First-principles data

SrZnNF [R-3m] by r2SCAN meta-GGA -> formation energy from the elements -1.77 eV/atom
Rb₃TbCl₆ [R3] by r2SCAN meta-GGA -> formation energy from the elements -2.44 eV/atom
Ca₂RuH₆ [Fm-3m] by r2SCAN+rVV10 -> formation energy from the elements -0.72 eV/atom
YbAu [Pm-3m] by r2SCAN+rVV10 -> formation energy from the elements -0.92 eV/atom
ErZnGa [P63mc] by r2SCAN meta-GGA -> formation energy from the elements -0.67 eV/atom
SrGaH [R-3m] by r2SCAN meta-GGA -> formation energy from the elements -0.57 eV/atom
WO3 [P212121] by r2SCAN meta-GGA -> formation energy from the elements -2.29 eV/atom [expt.: WO3 (yellow, P21/c): formation enthalpy -840 kJ/mol, or -2.18 eV/atom (298 K)]
Zn2In(BO3)Br2 [R32] by r2SCAN meta-GGA -> formation energy from the elements -1.63 eV/atom
CaTaO₂N [Pmc2₁] by r2SCAN meta-GGA -> formation energy from the elements -2.68 eV/atom
BaSrCd2S4 [Pmc21] by r2SCAN meta-GGA -> formation energy from the elements -1.60 eV/atom
SrRuCdH₆ [F-43m] by r2SCAN meta-GGA -> formation energy from the elements -0.35 eV/atom
Ga2Si5N8 [Pm] by r2SCAN meta-GGA -> formation energy from the elements -0.90 eV/atom
CrB-type SrSi [Cmcm] by r2SCAN meta-GGA -> formation energy from the elements -0.55 eV/atom [expt.: formation enthalpy -103.4 kJ/mol (powder, 298 K, Knudsen effusion mass spectrometry and weight loss)]
RbNaZnTe₂ [C2/m] by r2SCAN meta-GGA -> formation energy from the elements -0.93 eV/atom
ScAg₃Hg₂O₂ [P-3m1] by r2SCAN meta-GGA -> formation energy from the elements -1.21 eV/atom
Cd₅Te₄Cl₂ [P-4m2] by r2SCAN+rVV10 -> formation energy from the elements -0.72 eV/atom
NaNbWO₆ [R3] by r2SCAN meta-GGA -> formation energy from the elements -2.55 eV/atom
Bi2O2Se [I4/mmm] by HSE06 hybrid DFT -> formation energy from the elements -0.90 eV/atom [expt.: formation enthalpy -437.7 kJ/mol (298 K, temperature dependence of measured decomposition pressure)]
MgBi [P4/nmm] by r2SCAN meta-GGA -> formation energy from the elements -0.07 eV/atom
BiCl₃ [R-3] by r2SCAN+D4 -> formation energy from the elements -1.19 eV/atom [expt.: BiCl3 (phase not stated): formation enthalpy -379 kJ/mol (298 K)]
Sr₃Y₃Cu₄Si₂ [P3m1] by r2SCAN meta-GGA -> formation energy from the elements -0.38 eV/atom
Al2GeSe3Br2 [P-3m1] by r2SCAN+D4 -> formation energy from the elements -0.90 eV/atom
ThCl3 [P63/m], no spin by r2SCAN+rVV10 -> formation energy from the elements -2.36 eV/atom
Ba₄O₃(O₂) [I4mm] by r2SCAN meta-GGA -> formation energy from the elements -2.52 eV/atom